Within PBE, InGa3O6 in Cm (-3% uniaxial strain along [001]) is found to have a cell volume per atom of 11.7 Å^3/atom. Measurements on AuCu3 (Pm-3m) find a volume of 13.08 Å³/atom (diffraction). Within PBE+D3, auricupride (AuCu₃) is found to have a cell volume per atom of 12.8 Å^3/atom. Co₃GePtSi₃ in Pm, no. 6 (+2.4% (001) biaxial strain) was studied in MACE-MPA-0 (machine-learned potential), where its cell volume per atom equals 13.3 Å^3/atom. As measured, Cu3V2O8 (P21/c) has a volume of 11.40 Å³/atom (diffraction). Within PBE+U, copper(II) orthovanadate in P-1, no. 2 is found to have a cell volume per atom of 14.4 Å^3/atom. Within PET-OMat-S (machine-learned potential), Ge₂PbSi in P1, no. 1 is found to have a cell volume per atom of 27.0 Å^3/atom. Au₅CuSn₆ in P-3m1, no. 164 was studied in SevenNet-0 (machine-learned potential), where its cell volume per atom equals 23.1 Å^3/atom. GeSiSn in Imm2, no. 44 (+0.8% (100) biaxial strain) was studied in r2SCAN, where its cell volume per atom equals 25.7 Å^3/atom. In experiments on unstrained ZrN (Fm-3m), the volume is 11.99 Å³/atom (diffraction). zirconium(III) nitride in P6₃/mmc, no. 194 (uniaxial strain ∥ [0001]: +0.5%) was studied in SevenNet-0 (machine-learned potential), where its cell volume per atom equals 12.7 Å^3/atom. Within PET-OMAD-S (machine-learned potential), N₂NbRu in P3m1, no. 156 (at a pressure of 3 GPa) is found to have a cell volume per atom of 12.1 Å^3/atom. Within PET-OMat-S (machine-learned potential), MnFeAu2 in Pmmm (remark: doubtful: it relaxed to a cell whose proportions differ from the given one's by over 8%) is found to have a cell volume per atom of 15.8 Å^3/atom. Ga₆InSb₇ in R3m, no. 160 (uniaxial strain ∥ [11-20]: +1%) was studied in PBE, where its cell volume per atom equals 31.1 Å^3/atom. WSeS in P-6m2 (-1.5% uniaxial strain along [11-20]) was studied in SevenNet-0+D3(BJ) (machine-learned potential), where its cell volume per atom equals 18.7 Å^3/atom. Experiment gives TiO2 (I41/amd) a volume of 11.35 Å³/atom (298 K, diffraction). Within LDA, anatase TiO2 in I41/amd is found to have a cell volume per atom of 11.1 Å^3/atom. Within PBE, dicesium chromium tetrachloride in I4/mmm, no. 139 (+2% (001) biaxial strain) is found to have a cell volume per atom of 33.7 Å^3/atom. C₂PbSi in R3m, no. 160 was studied in PET-MAD-S 1.6+D3(BJ) (machine-learned potential), where its cell volume per atom equals 14.0 Å^3/atom. Within LDA, Al₂GaP₃ in I-4m2, no. 119 is found to have a cell volume per atom of 20.1 Å^3/atom. In the lab, CdO (Fm-3m) shows a volume of 12.95 Å³/atom (diffraction). Within PBEsol, wurtzite cadmium monoxide in P6₃mc, no. 186 is found to have a cell volume per atom of 16.3 Å^3/atom. strontium hafnium oxide in P4/mbm, no. 127 was studied in SevenNet-0 (machine-learned potential), where its cell volume per atom equals 14.0 Å^3/atom. Measurements on TaN (P-62m) find a volume of 11.34 Å³/atom (diffraction). TaN in P-62m was studied in PBE, where its cell volume per atom equals 11.5 Å^3/atom. GeNiPtSi in Pm, no. 6 was studied in PBE, where its cell volume per atom equals 14.6 Å^3/atom. Measurements on unstrained TiFe2 (P63/mmc) find a volume of 13.00 Å³/atom (diffraction). Within EAM (force field), C14 Laves phase TiFe2 in P63/mmc (-1% biaxial strain in the (11-20) plane) is found to have a cell volume per atom of 13.1 Å^3/atom. Within r2SCAN, ordered Sn₁.₅Ge₁.₅N₄ in C2, no. 5 (uniaxial strain ∥ [100]: +0.5%) is found to have a cell volume per atom of 13.1 Å^3/atom. MgZn3O4 in Amm2 was studied in PET-MAD-S 1.6 (machine-learned potential), where its cell volume per atom equals 12.3 Å^3/atom. ordered Sc₀.₇₅In₀.₂₅N in C2/m, no. 12 (at a pressure of 1.5 GPa) was studied in SevenNet-l3i5 (machine-learned potential), where its cell volume per atom equals 11.8 Å^3/atom.